DFT results

crystal	symmetry	method	lattice constant a [angstrom]	cell parameter along the b axis [angstrom]	lattice parameter c [angstrom]	measured
Ag8GeS6	Pna21	r2SCAN+rVV10	15.084	7.407	10.527	a = 15.147, b = 7.47, c = 10.585 Å (298 K, powder XRD, on the paper's own axes)